First-principles data

Formula, Symmetry, Method, Mean atomic volume [Å³ per atom], experimental value
RbFe2As2, I4/mmm, PBEsol, 20, -
Ca2P, R-3m, PET-MAD-S 1.6 (machine-learned potential), 35, -
Mg4Cd2SSe2Te3, Cm, PBE+D3(BJ), 30, -
germanium-I, -, MACE-MPA-0 (machine-learned potential), 23, "volume = 22.64 Å³/atom (298 K, diffraction)"
Ru3AlSi2, P-3m1, PBEsol, 12, -
Hg3ZnS2Se2, Pmm2, PET-OMAD-S (machine-learned potential), 25, -
chalcopyrite zinc germanium phosphide, I-42d, LDA, 19, volume = 20.05 Å³/atom (diffraction)
Li2MnCoAs2, P-4m2, PET-OMat-S (machine-learned potential), 15, -
Al2NP, P3m1, LDA, 15, -
L12 NbCo3, -, MACE-MPA-0 (machine-learned potential), 12, -
GeC2Si3N8, Pm, LDA, 9, -
ordered Mg0.5Zn0.5O, P4/mmm, PW91, 10, -